First-principles data

DFT (r2SCAN) predicts that TaSi₃C₄ [Amm2, No. 38] (under 6 GPa pressure) has a V/N of 11 Å³/atom.
SCAN gives NbAg₃ [Fm3̄m, No. 225] a V/N of 17 Å³/atom.
N12 gives SrRu2O6 [P-31m] (+1.5% biaxial strain in the (11-20) plane) a V/N of 14 Å³/atom.
MACE-MPA-0 (machine-learned potential) gives Ni₃Zn₂Sn [P3̄m1, No. 164] a V/N of 13 Å³/atom.
hybrid DFT (HSE06) predicts that Ca4FeNi2C5 [C2/m] (+3% biaxial strain in the (001) plane) (remark: not the ground state; doubtful) has a V/N of 17 Å³/atom.
DFT (r2SCAN) gives Au₂CuSn₄ [C2/m, No. 12] a V/N of 23 Å³/atom.
DFT (r2SCAN) predicts that MgMnZn [P4/nmm, No. 129] has a V/N of 15 Å³/atom.
As measured, unstrained Fe (Im-3m) has a volume of 11.70 Å³/atom (8 K, diffraction). hybrid DFT (HSE06) predicts that hcp elemental iron (uniaxial strain ε = +3% along [11̄00]) has a V/N of 10 Å³/atom.